indium hafnium niobium oxide InHf2NbO8 in #1; r2SCANh; calculated energy gap: 4.55 eV
Li2PtAu intermetallic in #225; r2SCAN+rVV10; magnetic moment: 0.00 Bohr magnetons per atom
manganese diselenide in #58; r2SCAN meta-GGA; transport spin polarization for the optimal current direction: 39 %; largest altermagnetic band splitting: 0.34 eV; average altermagnetic spin splitting: 0.071 eV; E(lowest non-altermagnetic order) − E(lowest altermagnetic order): 27.5 meV per magnetic atom
AuICl in #122; rev-vdW-DF2; magnetic moment: 0.00 Bohr magnetons per atom
Ca5LaAu2 intermetallic in #26; r2SCAN meta-GGA; magnetic moment: 0.13 Bohr magnetons per atom
ZnCo(SeO3)2 in #14; r2SCAN+U; calculated energy gap: 3.41 eV
lanthanum copper titanium oxide La2CuTiO6 in #14; r2SCAN+U; crystallographic density Dx: 6.54 g/cm^3; energy above the convex hull of competing phases: 13 meV atom⁻¹
CoNiAl intermetallic in #164; r2SCAN meta-GGA; atomic volume: 11.6 Å³ per atom
barium mercury arsenide BaHg2As2 in #164; r2SCAN meta-GGA; crystallographic density Dx: 8.16 g/cm^3; energy above the convex hull of competing phases: 37 meV atom⁻¹; cohesive energy per atom: 2.30 eV/atom; electronic DOS g(EF): 0.08 per eV per atom
KSr2NCl2 in #164; r2SCAN meta-GGA; magnetic moment: 0.00 Bohr magnetons per atom
strontium manganese titanium oxide Sr2MnTiO6 in #225; r2SCAN meta-GGA; spontaneous magnetization: 0.00 T
K2PtTe in Cmcm; HSE06 hybrid DFT; magnetic moment: 0.00 Bohr magnetons per atom
CsGa4As3Se2 in #115; r2SCAN meta-GGA; E_f: -0.70 eV/atom
BH3 in P63/m; r2SCAN+rVV10; calculated Eg (direct): 3.68 eV
thallium cobalt selenide Tl2Co3Se4 in #72; r2SCAN meta-GGA; E_f: -0.34 eV/atom
aluminum phosphide in #61; r2SCANh; calculated energy gap: 2.88 eV; vs observed: AlP (zinc blende, F-43m): band gap = 2.43 eV (298 K)
NiTeF6 in #148; r2SCAN+U; calculated energy gap: 3.81 eV
ScRh2Sn intermetallic in #225; r2SCAN meta-GGA; maximum magnetic moment on an individual atom: 0.35 μB; spontaneous magnetization: 0.13 T; magnitude of the spin polarization at the Fermi level: 21 %; ferromagnetic stabilization energy relative to the lowest competing magnetic order: 12 meV per magnetic atom
Sr(BrO3)2 in Fdd2; HSE06 hybrid DFT; calculated Eg (direct): 6.22 eV
Ac2Cu2O5 in Pbam; r2SCAN meta-GGA; crystallographic density Dx: 9.20 g/cm^3; energy above the convex hull of competing phases: -16 meV atom⁻¹; cohesive energy per atom: 5.60 eV/atom
CuCo2S3 in Cc; r2SCAN meta-GGA; atomic volume: 17.8 Å³ per atom
Mg2HgF6 in Pmn21; r2SCAN meta-GGA; atomic volume: 12.1 Å³ per atom
titanium beryllium carbide TiBeC in #129; r2SCAN meta-GGA; magnetic moment: 0.00 Bohr magnetons per atom
K2NaRhF6 in Cc; r2SCAN meta-GGA; atomic volume: 15.6 Å³ per atom; vs observed: K2NaRhF6 (Fm-3m): volume = 14.62 Å³/atom (diffraction)
rubidium technetium iodide Rb2TcI6 in #14; r2SCAN+rVV10; maximum magnetic moment on an individual atom: 2.37 μB; spontaneous magnetization: 0.00 T; ferromagnetic stabilization energy relative to the lowest competing magnetic order: -11 meV per magnetic atom
Zr3Ru4Si4 in Immm; DFT (PBE); B0: 193 GPa
potassium cadmium phosphide KCdP in #187; r2SCAN meta-GGA; atomic volume: 28.2 Å³ per atom
ZnCrWO7 in P21; r2SCAN meta-GGA; E_f: -1.90 eV/atom
lithium zinc aluminum sulfide Li2ZnAl2S5 in #4; r2SCANh; E_f: -1.38 eV/atom
sodium thallium indium fluoride NaTl2InF6 in #225; r2SCAN+rVV10; atomic volume: 15.8 Å³ per atom
calcium gold fluoride CaAuF7 in #74; r2SCAN meta-GGA; crystallographic density Dx: 3.90 g/cm^3; energy above the convex hull of competing phases: 12 meV atom⁻¹; cohesive energy per atom: 3.36 eV/atom
lithium manganese cobalt germanide LiMnCoGe in #216; r2SCAN meta-GGA; crystallographic density Dx: 6.76 g/cm^3; cohesive energy per atom: 3.54 eV/atom; electronic DOS g(EF): 0.44 per eV per atom